Calculated properties

According to PET-OMat-S+D3(BJ) (machine-learned potential), CdMg2Zn2SeTe4 [Cm] has a ΔEf of -0.6 eV atom⁻¹.
At the HSE level, ZnAuAgSiS4 [I-4] (+2% biaxial strain in (001), no Poisson relaxation) shows a calculated VBM–CBM gap of 1.8 eV.
According to LDA+SOC, AlInSbAs [P3m1] has a calculated VBM–CBM gap of 0.0 eV.
At the PBEsol+DMFT level, Co2Al2Cu3 [I4mm] shows a calculated VBM–CBM gap of 0.0 eV.
According to MACE-MPA-0 (machine-learned potential), MnLiKCl6 [P312] has a ΔEf of -1.5 eV atom⁻¹.
At the HSE06+D3 level, dinitrogen oxide [Pnma] shows a volume of 16 Å^3/atom.
At the optB88-vdW level, Sr3Sc2O6 [I4/mmm] shows a volume of 15 Å^3/atom.
At the GFN1-xTB (tight binding) level, α-Ga4GeO8 (uniaxial [010] strain of -3%) shows a volume of 12 Å^3/atom. In experiments on unstrained Ga4GeO8 (C2/m), the volume is 10.84 Å³/atom (diffraction).
According to MACE-MPA-0 (machine-learned potential), InNiSr [Pnma] has a GH of 21.86 GPa, an isotropic Young's modulus in the Voigt–Reuss–Hill (VRH) scheme of 56.28 GPa, a Poisson's ratio (Voigt–Reuss–Hill average) of 0.287, a longitudinal sound velocity vl (polycrystalline) of 3.481 km s⁻¹, a transverse wave speed cT in a polycrystalline solid of 1.901 km s⁻¹ and a θD from the mean sound velocity of 219.1 K.
At the OFR2 level, TaCrCa2O6 [C2/m] (remark: doubtful: it includes the strain energy of another functional's geometry) shows a ΔEf of -2.9 eV atom⁻¹.
According to MN12-L, OsNb8 [I4/mmm] has a DOS within ~0.2 eV of EF of 0.978 states/eV per atom.
At the r²SCAN level, bismuth diselenide [R-3m] (remark: doubtful: it includes the strain energy of another functional's geometry) shows a ΔEf of -0.1 eV atom⁻¹.
At the r²SCAN level, TaCo [Pm-3m] (-3% biaxial strain in the (001) plane, other dimensions held) (remark: not the ground state) shows a magnetic moment of 0.9 Bohr magnetons per atom.
According to SCAN+rVV10, AuAg [R-3m] has a ΔEf of -0.1 eV atom⁻¹. Measurements on Ag0.5Au0.5 (alloy, Fm-3m) find a formation enthalpy of -0.95 kcal/mol (solid solution).
According to AM05, LiIr4Ca2Si3 [P-4m2] has a volume of 16 Å^3/atom.
At the MACE-MPA-0 (machine-learned potential) level, Ag13In3 [Amm2] shows a ΔEf of 0.0 eV atom⁻¹.